Computed values

cubic indium phosphide (F-43m) by GGA-PBEsol => bulk modulus 67 GPa [measured: bulk modulus = 72.5 GPa]
monoclinic thallium bismuth selenide (TlBiSe2) (C2/m) by GGA-PBEsol => bulk modulus 43 GPa [measured: TlBiSe2 (R-3m): bulk modulus = 35.1 GPa (powder, equation of state under pressure)]
tetragonal V2ZrC3 (I4/mmm) by GGA-PBEsol => bulk modulus 270 GPa
TiSiC2 (P-4m2) by MACE-MPA-0 (machine-learned potential) => bulk modulus 168 GPa
tetragonal AlCo2Ta (P4/mmm) by GGA-PBEsol => bulk modulus 217 GPa
tetragonal SnNi2Hf2Ge (P-4m2) by GGA-PBEsol => bulk modulus 148 GPa
SrAlSiH (P3m1) by PET-OMAD-S (machine-learned potential) => bulk modulus 52 GPa
tetragonal InB3P4 (I-42m) by PET-OMAD-S (machine-learned potential) => bulk modulus 129 GPa
nickeline (nickel arsenide) (P63/mmc) by GGA-PBEsol => bulk modulus 154 GPa
tetragonal IrWTa2 (P4/mmm) by r²SCAN => bulk modulus 274 GPa
trigonal TiNbCN (P3m1) by GGA-PBEsol => bulk modulus 281 GPa
rock-salt TaC (Fm-3m), at 5 GPa by DFT-LDA => bulk modulus 380 GPa [measured: TaC (rock salt, Fm-3m) at ambient pressure: bulk modulus = 283 GPa (single crystal, from measured single-crystal elastic constants)]
B2 LaMg (Pm-3m) by r²SCAN => bulk modulus 34 GPa
tetragonal W2Ta (I4/mmm) by r²SCAN => bulk modulus 277 GPa
trigonal AlY2N3 (P-3m1) by GGA-PBEsol => bulk modulus 187 GPa
trigonal GeSi3 (P3m1), -1% strain applied along the [0001] axis by GGA-PBEsol => bulk modulus 90 GPa
c-boron arsenide by DFT-LDA => bulk modulus 147 GPa [measured: bulk modulus = 148 GPa (zinc blende)]
cubic sodium sulfide by GGA-PBEsol => bulk modulus 29 GPa [measured: bulk modulus = 49.4 GPa (antifluorite, isothermal, literature value used as model input)]
B2 PdMg by r²SCAN => bulk modulus 104 GPa
antiperovskite AlLa3N by GGA-PBEsol => bulk modulus 72 GPa
hexagonal Mo2CAl (P-6m2) by SevenNet-l3i5 (machine-learned potential) => bulk modulus 219 GPa
trigonal ZnMgSSe (P3m1) by DFT-LDA => bulk modulus 65 GPa
pyrite iron disulfide (Pa-3), pressure: 5 GPa by GGA-PBEsol => bulk modulus 206 GPa [measured: FeS2 (pyrite, Pa-3) at ambient pressure: bulk modulus = 142.7 GPa (single crystal, 298 K, adiabatic)]
tetragonal GaIn3P4 (P-4m2) by PET-OMAD-S (machine-learned potential) => bulk modulus 69 GPa